DFT (PBEsol) predicts that SnZrBa2O6 (P4/mmm, No. 123) (biaxially strained by +0.5% in the (001) plane) has an average volume per atom of 14.5 A^3/atom.

DFT (PBEsol) gives NbTaAsP (Imm2, No. 44) (biaxially strained by -2.4% in the (010) plane) an average volume per atom of 15.9 A^3/atom.

DFT (PBEsol) gives TiZrSr2O6 (P4/mmm, No. 123) an average volume per atom of 13.0 A^3/atom.

PET-OMat-S (machine-learned potential) gives ZnBe3S3Se (R3m, No. 160) an average volume per atom of 16.6 A^3/atom.

r2SCAN meta-GGA predicts that B2 GaRu has an average volume per atom of 13.5 A^3/atom. In experiments on GaRu (Pm-3m), the volume is 13.64 Å³/atom (diffraction).

DFT (PBE) predicts that ZnNi2Mn (Pmmm, No. 47) has an average volume per atom of 12.2 A^3/atom.

r2SCAN meta-GGA predicts that AgInTe2 (P-42_1m, No. 113) (biaxially strained by +4.5% in the (100) plane) has an average volume per atom of 30.1 A^3/atom. When unstrained AgInTe2 (I-42d) is measured, the volume is 33.02 Å³/atom (diffraction).

PET-MAD-S 1.6 (machine-learned potential) gives SnZn2GeO6 (R3, No. 146) (at p = 8 GPa) an average volume per atom of 10.2 A^3/atom.

DFT-LDA gives GaAlAsBi (I2_12_12_1, No. 24) (biaxially strained by -1% in the (001) plane) an average volume per atom of 25.8 A^3/atom.

PBE+D3(BJ) gives ordered Mg0.5Hg0.5Te5 (C2/m, No. 12) an average volume per atom of 31.5 A^3/atom.

DFT-LDA gives AsSbSeTe2 (R3m) an average volume per atom of 27.4 A^3/atom.

DFT (PBE) predicts that KCuNbN2 (P-4m2) (+1.6% biaxial strain in the (100) plane) has an average volume per atom of 17.9 A^3/atom.